When MnPd (Pm-3m) is measured, the volume is 15.63 Å³/atom (diffraction). B2 MnPd (Pm$\bar{3}$m, No. 221) was studied in r2SCAN (remark: not the ground state), where its mean atomic volume equals 15.1 Å^3/atom.

Experimentally, Cl4O2PuRb2 (C2/m) has a volume of 26.12 Å³/atom (100 K, diffraction). Within PBEsol, Cl$_4$O$_2$PuRb$_2$ (C2/m, No. 12) is found to have a mean atomic volume of 26.2 Å^3/atom.